compound	space group	case	observed	functional	remark	result
Sr5BaO6	C2/m, monoclinic	-	-	HSE06	-	theoretical E_gap 4.41 eV
ordered Sn0.5Ge0.25Si0.25	Pmm2, orthorhombic	-	-	r2SCAN	-	unit-cell parameter a 4.241 Å; lattice parameter b 4.297 Å; cell parameter along the c axis 6.114 Å; mass density 5.040 g/cm³; average nearest-neighbor distance ⟨dNN⟩ 2.558 Å; shortest Sn–X distance (X in the first shell) 2.607 Å
PbSi4C5	I-4, tetragonal	-	-	r2SCAN	-	effective mass of electrons 0.34 m0
ordered Mg0.25Zn0.75O	Amm2, orthorhombic	-	Mg0.25Zn0.75O (alloy, P63mc): band gap = 3.83 eV (film, optical absorption)	HSE06	-	theoretical lowest direct bandgap 3.064 eV
Au2AgInSb	P3m1	-	-	PET-OMat-S (machine-learned potential)	-	volume 23.2 A^3/atom
Sn2In2STe4	P-3m1, trigonal	-	-	rVV10	without LO-TO splitting	highest-frequency Γ mode without LO–TO splitting 172 cm-1
Ti4GaSi	I422	-	-	PBEsol	-	density of states within about 0.2 eV of the Fermi energy 0.891 states/eV per atom; Voigt–Reuss–Hill shear modulus 84.74 GPa; Hill-averaged Young's modulus 210.5 GPa; elastic tensor component C11 209.3 GPa; elastic tensor component C12 102.0 GPa; elastic tensor component C13 82.44 GPa
NaAsH2	Cm, monoclinic	-	-	PBE0	-	theoretical E_gap 2.89 eV
Au2CrInO4	C2/m, monoclinic	-	-	GW (G₀W₀@r2SCAN)	not the ground state; doubtful	theoretical E_gap 1.12 eV
B2S3	Cmc21	+1% uniaxial strain along [100], other dimensions held	-	r2SCAN	-	lowest Γ-point phonon frequency excluding acoustic modes (imaginary reported as negative) 160.2 cm-1; mean high-frequency relative permittivity 6.650; static refractive index n(0) averaged over directions 2.579
Ti2Mo2C3N	Cmmm	-	-	PBEsol	-	ΔEf -0.67 eV atom⁻¹
HfTi3Pd2	P4mm	-	-	PBEsol	-	lowest Γ-point phonon frequency excluding acoustic modes (imaginary reported as negative) 89.89 cm-1; e-ph resistivity at room temperature (I ∥ ab) 18.02 μΩ cm; c-axis resistivity due to electron-phonon scattering at room temperature 28.81 μΩ cm; total EPC strength λ 0.356; mean free path of electrons at room temperature 7.115 nm